Formula, Symmetry, System, Theory, Remark, Atomic volume [Å^3/atom], expt.
monoclinic GeHfO8SnZr, Pm, -1% uniaxial strain along [001], DFT-PBEsol, -, 12, -
Mn3GaN, P4/mmm, -, DFT-PBEsol, not the ground state, 10, Mn3GaN (Pm-3m): volume 11.85 Å³/atom (diffraction)
rhombohedral Li2NbO6Sb, R3, -, DFT-PBEsol, -, 11, -
wurtzite BP, P63mc, -1% biaxial strain in the (0001) plane, DFT-r2SCAN, -, 11, unstrained BP (F-43m): volume 11.77 Å³/atom (diffraction)
MnB2O4, C2/c, -, PBE+U, -, 9, -
rhombohedral Cd2SeTe, R3m, -, SevenNet-0 (machine-learned potential), -, 33, -
tetragonal CdFeO4Sr2, I4/mmm, -1.6% biaxial strain in the (100) plane, PET-OMat-S (machine-learned potential), -, 15, -
monoclinic HfS3Se5Sn3, Pm, -1.5% biaxial strain in the (001) plane, PBE+D3(BJ), -, 24, -